First-principles data

GaAl2PSbAs (space group P1) by r2SCAN+rVV10 => volume per atom 23.7 Å³/atom
Si4GeC3 (space group P-43m) by DFT-PBEsol => volume per atom 12.6 Å³/atom
SnSi2O6 (space group C2) by MACE-MPA-0 (machine-learned potential) => volume per atom 14.9 Å³/atom
AuNiSb2 (space group P-3m1) by DFT-PBE => volume per atom 20.9 Å³/atom
BaCa2F6 (space group C2/m) by PBE+D3(BJ) => volume per atom 15.8 Å³/atom
RuCoGeSi (space group P2_1) by MACE-MPA-0 (machine-learned potential) => volume per atom 12.9 Å³/atom
Ag2CuSn (space group P21/m) by PET-OMAD-S (machine-learned potential) => volume per atom 16.7 Å³/atom
Na2ZnHgAs2 (space group P-4m2) by PET-OMat-S (machine-learned potential) => volume per atom 23.0 Å³/atom
Ti (space group Cmcm) by PET-MAD-S 1.6 (machine-learned potential) => volume per atom 17.4 Å³/atom; vs experiment: Ti (P63/mmc): volume 17.66 Å³/atom (diffraction)
Bh-ordered CoPt by MEAM (force field) => volume per atom 13.6 Å³/atom; vs experiment: CoPt (P4/mmm): volume 13.34 Å³/atom (diffraction)
ReCoB (space group Pnma) by SevenNet-l3i5 (machine-learned potential) => volume per atom 10.0 Å³/atom; vs experiment: volume 9.94 Å³/atom (diffraction)
TaVO5 (space group Pmc2_1) by DFT-r2SCAN => volume per atom 11.9 Å³/atom; vs experiment: TaVO5 (Pnma): volume 16.19 Å³/atom (diffraction)
B3 MgTe by DFT-PBE => volume per atom 34.4 Å³/atom; vs experiment: MgTe (P63mc): volume 33.00 Å³/atom (diffraction)
SnSi2Ge3 (space group P3m1) by DFT (LDA) => volume per atom 23.0 Å³/atom
Ti5NiPd2Si8 (space group Pm) by MACE-MPA-0 (machine-learned potential) => volume per atom 14.5 Å³/atom
ZnSnCTe (space group R3m) by DFT-PBEsol => volume per atom 21.4 Å³/atom
Co3PtPd8Ni4 (space group R3m) by MACE-MPA-0 (machine-learned potential) => volume per atom 13.7 Å³/atom
Mo2S3Te (space group P21/m) by PET-MAD-S 1.6+D3(BJ) (machine-learned potential) => volume per atom 20.0 Å³/atom
tetragonal CsAgCl2 by PBE+D3(BJ) => volume per atom 31.8 Å³/atom; vs experiment: CsAgCl2 (Cmcm): volume 29.84 Å³/atom (diffraction)
YSc2N3 (space group I4/mmm) by DFT-PBEsol => volume per atom 12.3 Å³/atom
BVS4 (space group I-4) by PET-OMat-S (machine-learned potential) => volume per atom 21.7 Å³/atom
SeS (space group P2) by DFT (LDA) => volume per atom 21.6 Å³/atom
MgCdZnO3 (space group Cm) by MACE-MPA-0 (machine-learned potential) => volume per atom 13.7 Å³/atom
TaMo2SnSe4S4 (space group P3m1) by DFT (LDA) => volume per atom 19.5 Å³/atom
ordered SnS1.5Se0.5 (space group R-3m) by DFT-PBE => volume per atom 25.6 Å³/atom
γ-CuTi-type ZrAg by EAM (force field) (remark: doubtful: it relaxed to a cell whose proportions differ from the given one's by over 8%) => volume per atom 20.4 Å³/atom; vs experiment: volume 19.85 Å³/atom (diffraction)
SnPtSe4 (space group P2/m) by r2SCAN+rVV10 => volume per atom 23.8 Å³/atom
HfZrTi2O8 (space group P422) by MACE-MPA-0 (machine-learned potential) => volume per atom 10.8 Å³/atom
ordered In0.75Ga0.25Te (space group I-42m) by PET-MAD-S 1.6 (machine-learned potential) => volume per atom 32.0 Å³/atom
wurtzite ZnS (space group P63mc) by PET-OMAD-S (machine-learned potential) => volume per atom 19.2 Å³/atom; vs experiment: volume 19.81 Å³/atom (diffraction)
ordered Al0.75Ga0.25As (space group P-43m) by DFT-r2SCAN => volume per atom 22.9 Å³/atom
ordered Hf0.5Ti0.5S2 (space group P2/m) by PBE+D3(BJ) => volume per atom 19.8 Å³/atom